A-lanthanum oxide(0001) slab, 18.6 Å film by SevenNet-0 (machine-learned potential) => surface energy σ 0.67 J/m²
BiPO4 (bismuth phosphate) (Cmcm), (001) facet, 10.8 Å film by HSE06@PBE => calculated bandgap 5.41 eV [observed: bulk BiPO4 (P21/c): band gap 3.92 eV (powder, diffuse reflectance)]
Nb2SC MAX phase by PBEsol => density of states N(E) averaged over approximately E_F ± 0.4 eV 0.441 states/eV per atom
monoclinic dicopper tin trisulfide(010) slab, 11.6 Å film by PBE (remark: doubtful: the cells may differ in a second way, such as a distortion that only some of them made, so their differences needn't come from the stated change) => WF 4.87 eV
Cd2SSe (P4/mmm), I_S center, 1 in 8 by LDA (remark: doubtful: it includes the strain energy of another functional's geometry) => substitution energy E_sub 0.01 eV
Co2GeSi(001) slab (P21), 8.9 Å film by LDA => surface energy σ 2.37 J/m²
HgZn5Se2Te4 (P3m1), Sb_Te center (site 3 of 4), 25% Sb by HSE06+D3(BJ) => calculated occupied-unoccupied gap 0.000 eV
SnCdPt2(11-20) slab (P-6m2), 8.3 Å film by LDA => surface energy σ 1.39 J/m²
zinc-blende cadmium selenide(110) slab, 10.9 Å film by PET-OMat-S (machine-learned potential) => surface energy σ 0.27 J/m²
PtRu3(100) slab (Imm2), 4.1 Å film by LDA (remark: doubtful) => density of states N(E) averaged over approximately E_F ± 0.2 eV 1.588 states/eV per atom
MgCdAl3InS8 (R3m) by PBE => hole effective mass m_h* harmonically averaged over directions 1.307 m0, energy of mixing ΔE_mix (reference states: MgCdIn4S8 and MgCdAl4S8, both in space group F-43m) 12.36 meV/atom
Mg2H2O3 (P-3m1), sheet, 2 layers by HSE06@PBE => calculated bandgap 4.31 eV
ferruccite (sodium tetrafluoroborate), (001) facet, 3.5 Å film by SevenNet-l3i5 (machine-learned potential) => surface energy σ 0.17 J/m²
CdY4As4S(11-20) slab (R3m), 4.5 Å film by PET-MAD-S 1.6 (machine-learned potential) => surface energy σ 0.22 J/m²
CsO3Cl(100) slab (Pmn21), 9.8 Å film by HSE06@PBE => electron affinity (EA) 0.84 eV
AlInSb2 (P-4m2) by PBEsol+D3(BJ) => calculated largest energy gap near the Fermi level 0.496 eV, calculated occupied-unoccupied gap 0.496 eV
rutile titanium dioxide (P42/mnm), V_O (q = 0) center, 24-atom cell by PBEsol => average outward relaxation of the first-neighbor shell around the defect 0.333 Å, maximum host-atom displacement 0.395 Å
SnZr2SiO8(100) slab (I-4m2), 3.4 Å film by SevenNet-0 (machine-learned potential) => surface energy σ 0.72 J/m²
Ag10SbPS8 (Cm) by r2SCAN => hole effective mass m_h* harmonically averaged over directions 1.054 m0, energy of mixing ΔE_mix (reference states: Ag5SbS4 and Ag5PS4, both in space group Cmc21) 2.582 meV/atom
SiO2 (silica) (Cc) by LDA => shortest interatomic contact 1.603 Å
MoTaSe4 (P-6m2), P_Se center (next to 3 Mo), 1 in 16 by LDA (remark: doubtful: it includes the strain energy of another functional's geometry) => substitution energy E_sub 1.23 eV
hcp Ni (P63/mmc), (0001) surface, 10.2 Å film by PBE => density of states N(E) averaged over approximately E_F ± 0.2 eV 2.066 states/eV per atom, spin polarisation in the vicinity of the Fermi level -83.22 %, maximum spin magnetic moment on a single atom 0.644 μ_B
PbSi5Ge3C3 (Cm) by PET-MAD-S 1.6 (machine-learned potential) => volume per atom 16.6 Å³/atom
H2Zn4AsPO10 (P1) by HSE06 => calculated bandgap 4.78 eV
NiRbKO2 (Cmcm) by PBE => isotropic aggregate V_P 3.632 km s⁻¹, speed of sound (shear waves, polycrystal) 1.988 km s⁻¹, θ_D^el 234.5 K
L10 FeNi(110) slab (P4/mmm), 5.2 Å film by PBEsol => average distance from each atom to its closest neighbor 2.439 Å, separation of the film's two opposite outermost atomic planes 3.455 Å, shortest interatomic contact 2.428 Å
Ga4Se3S (P3m1), Ga_S (q = 0) center, under -2.4% of biaxial strain in the (0001) plane, 32-atom cell, from the pure elements by SevenNet-0+D3(BJ) (machine-learned potential) => defect formation energy 2.01 eV
Al2O3 (R3m), (11-20) surface, 7.5 Å film by PBEsol => electron affinity (EA) 3.51 eV [observed: Al2O3 (phase not stated): electron affinity 1.35 eV]
WNbS4 (P-6m2) by r2SCAN (remark: doubtful: the average over energy may be far from the value at the Fermi level itself, and can even change the other way) => density of states N(E) averaged over approximately E_F ± 0.4 eV 0.349 states/eV per atom
Ti2CO2(100) slab (I-4m2), 8.2 Å film by PBEsol => average distance from each atom to its closest neighbor 1.889 Å, separation of the film's two opposite outermost atomic planes 7.303 Å, shortest interatomic contact 1.764 Å
NbSSe (P-3m1), 2D sheet, 3 layers by PBE+D3(BJ) => cleaving energy 0.56 J/m²
NbWSe4 (Pmmn), neutral Nb vacancy, 24-atom cell by r2SCAN+rVV10 => density of states N(E) averaged over approximately E_F ± 0.4 eV 0.527 states/eV per atom